Simulation summary

Al3Mo2V2 (R-3m, rhombohedral), W-for-Mo substitution, site fraction 1/8
functional: mBEEF
remark: doubtful: it includes the strain energy of another functional's geometry
substitutional energy: 0.3 eV

Hf4S3Se5 (P3m1), Te substituting for Se (site 4 of 5), 1 in 20
functional: HSE06+D3(BJ)
remark: doubtful: it includes the strain energy of another functional's geometry
substitutional energy: 1.0 eV

CdZn2S3 (P63mc), Au substituting for Zn (site 2 of 2), 1 in 16
functional: DFT-HSE06
calculated E_gap (HOMO-LUMO): 0.000 eV

Nb3VMo2Si4 (Amm2)
functional: DFT (LDA)
remark: doubtful: it includes the strain energy of another functional's geometry
Nb2MoSi2–V2MoSi2 mixing energy (P4/mbm endmembers as reference): 12.73 meV atom⁻¹

S4Se3SiY8 (R-3m, rhombohedral), neutral S vacancy (site 1 of 2), 32-site supercell, all Δμ = 0 relative to the elemental phases
functional: r²SCAN+D3(BJ)-ATM
energy of formation: 4.8 eV

α-iron(II) molybdate
functional: DFT-r2SCAN
unit-cell parameter a: 9.660 Å
b lattice parameter: 8.843 Å
c-axis lattice parameter: 7.619 Å
cell angle beta (conventional cell): 113.7 deg
expt.: FeMoO4 (C2/m): a = 10.29, b = 9.37, c = 7.1 Å (nanostructure, powder X-ray diffraction, on the paper's own axes)

lithium oxide (001) surface (P42/mnm, tetragonal), film 9.2 angstroms in thickness
functional: DFT-HSE06
E_surf: 1.2 J m⁻²

HfZr3Bi4 (Pmmn), neutral Zr-on-Hf antisite, 32-atom cell, from the pure elements
functional: DFT-r2SCAN
energy of formation: -0.4 eV

CoGa2Ni5 (I4/mmm, tetragonal)
functional: DFT-PBEsol
net magnetic moment μ: 0.3 μB/atom

BaMnP (100) surface (P4/nmm, tetragonal), film 9.4 angstroms in thickness
functional: HSE03
remark: doubtful
vacuum work function: 2.5 eV

As3PS3Y8 (R-3m, rhombohedral), neutral interstitial H atom, cell size N_atoms = 30
functional: MVS
average DOS within approximately ±0.4 eV of the Fermi level: 0.330 states/eV per atom

IrAs3 (Im-3), Rh substituting for Ir, 1 in 8
functional: DFT-HSE06
calculated widest band gap in the vicinity of the Fermi level: 0.621 eV
calculated E_gap (HOMO-LUMO): 0.621 eV

Ag4LaZn8 (C2/m, monoclinic)
functional: DFT-PBEsol
unit-cell parameter a: 10.50 Å
b lattice parameter: 8.999 Å
c-axis lattice parameter: 5.408 Å

Ba4BrHN2 (R-3m, rhombohedral)
functional: PET-OMAD-S (machine-learned potential)
volume: 26 Å³ per atom

ordered Mg0.5Zn1.5SnO4 (C2/m, monoclinic)
functional: DFT-PBEsol
calculated widest band gap in the vicinity of the Fermi level: 1.199 eV
calculated E_gap (HOMO-LUMO): 1.199 eV

GeS3Sc4 (100) surface (I4/mmm, tetragonal), film 10.5 angstroms in thickness
functional: DFT-r2SCAN
mean nearest-neighbour distance: 2.570 Å
film thickness measured between the outermost atomic centers: 8.492 Å
separation of the closest pair of atoms: 2.493 Å

SrHSBr (P63mc), (11-20) surface, 11.7 Å film
functional: DFT-HSE06
calculated E_gap: 4.7 eV

HfPtCuIn (F-43m), (110) surface, 9.1 Å film
functional: DFT-r2SCAN
remark: doubtful
average DOS within approximately ±0.2 eV of the Fermi level: 0.487 states/eV per atom

germanium (100) surface (P42/mnm, tetragonal), 11.2 Å film with H-terminated surfaces
functional: DFT-r2SCAN
CBM depth below vacuum: 3.4 eV

HfVO4 (P21/c)
functional: DFT-PBEsol
longitudinal sound speed in the polycrystalline material: 6.006 km s⁻¹
transverse wave speed cT in a polycrystalline solid: 2.531 km s⁻¹
θD from elastic constants: 392.3 K

ordered Zr2.5Ti0.5Ir (P-4m2, tetragonal)
functional: DFT-r2SCAN
volume: 19 Å³ per atom

Hf3Si2 (P4/mbm), Sb substituting for Si, 1 in 12
functional: DFT-HSE06
substitutional energy: 0.9 eV

HfTa2Nb2C5 (C2/m), neutral Hf-on-Ta antisite, 30-atom cell, from the pure elements
functional: r²SCAN+SOC
remark: doubtful: it includes the strain energy of another functional's geometry
energy of formation: -0.9 eV

InGa4PAs4 (Imm2), (010) surface, 8.1 Å film
functional: DFT-r2SCAN
ionization potential: 5.2 eV